Within evGW0@r²SCAN, monoclinic BiTl₂YSeS₃ (space group Pm) is found to have a computed VBM–CBM gap of 1.29 eV.
Within HSE06, orthorhombic ZnCaLi₂Rb₂Se₄ (space group C222) (under +1.12% shear between [010] and [001]) is found to have a computed VBM–CBM gap of 3.04 eV.
tetragonal ordered Cs₀.₅K₀.₅CaAs (space group P4mm) was studied in TASK, where its computed VBM–CBM gap equals 3.03 eV.
rhombohedral Hf₃SSe₅ (space group R3) was studied in HSEsol, where its computed VBM–CBM gap equals 1.20 eV.
Within evGW@r²SCAN, orthorhombic CuLi₄NBrCl (space group Imm2) (-1% (010) biaxial strain) is found to have a computed VBM–CBM gap of 2.62 eV.
Within HSE06, Al5N2P2As (space group R3m) (-3% uniaxial strain along [1-100]) is found to have a computed VBM–CBM gap of 0.00 eV.
rhombohedral ordered Cd₀.₄Zn₀.₆S₀.₄Te₀.₆ (space group R3m) ((0001) biaxial strain, ε∥ = +2.4%, ε⊥ = 0) was studied in DD-RSH-CAM, where its computed VBM–CBM gap equals 1.28 eV.
Within optPBE-vdW, monoclinic ordered Zn₀.₅Hg₀.₅O (space group C2/c) (-4.5% (001) biaxial strain) is found to have a computed VBM–CBM gap of 0.71 eV.
When CuSiO3 (dehydrated dioptase, R-3) is measured, the band gap is 3.52 eV (powder, 300 K, UV-VIS reflectance). orthorhombic copper(II) metasilicate (space group Pmma) was studied in PBEsol+SOC (remark: not the ground state), where its computed VBM–CBM gap equals 0.30 eV.
trigonal Sc₂Si (space group P3̄m1) was studied in LDA, where its computed VBM–CBM gap equals 0.00 eV.
LaO2 (space group I4/mmm) was studied in OFR2, where its computed VBM–CBM gap equals 0.00 eV.
tetragonal Ti₂SrCa₂O₇ (space group I4/mmm) was studied in HSE06, where its computed VBM–CBM gap equals 3.35 eV.
Within HISS, Ti6GaSi (space group Pm-3) is found to have a computed VBM–CBM gap of 0.00 eV.
orthorhombic ordered In₀.₇₅Al₀.₂₅As₀.₇₅Sb₀.₂₅ (space group Pmm2) (at 1.5 GPa) was studied in HSE06, where its computed VBM–CBM gap equals 0.60 eV.
tetragonal OsNaKO₄ (space group I4̄) was studied in DD-r²SCANH, where its computed VBM–CBM gap equals 4.85 eV.
tetragonal strontium thioaluminate (space group I422) (+0.8% (110) biaxial strain) was studied in LDA, where its computed VBM–CBM gap equals 3.53 eV.